Calculated properties

At the DFT (PBEsol) level, a nickel atom occupying a copper lattice site in GaCu$_{6}$O$_{8}$ (space group I4/mmm) (1 in 12) shows a substitutional energy of -0.7 eV.
According to r2SCAN meta-GGA, a gold atom occupying a zinc lattice site (site 6 of 6) in Zn$_{3}$HgS$_{3}$Se (space group P3m1) (1 in 18) (remark: doubtful: the moment doesn't fit the electron count, so bands are partly filled on this k-mesh) has a calculated largest spacing between adjacent energy levels near the Fermi level of 0.753 eV and a calculated energy gap between occupied and unoccupied states of 0.000 eV.
At the r2SCAN meta-GGA level, the (100) Pt$_{3}$Mo surface (space group I4/mmm) (3.9 Å film) shows a DOS within ~0.2 eV of E$_{F}$ of 1.017 states/eV per atom.
As measured, undoped NbGdO4 (monoclinic fergusonite, C2/c) has a band gap of 4.93 eV (powder, UV-vis diffuse reflectance). According to HSE06 hybrid DFT, a tin atom occupying a niobium lattice site in M-NbGdO$_{4}$ (1 in 4) has a calculated largest spacing between adjacent energy levels near the Fermi level of 4.591 eV, a calculated energy gap between occupied and unoccupied states of 0.142 eV, a total magnetization of the cell of 27 Bohr magnetons and a maximum site-projected spin moment of 6.938 Bohr magnetons.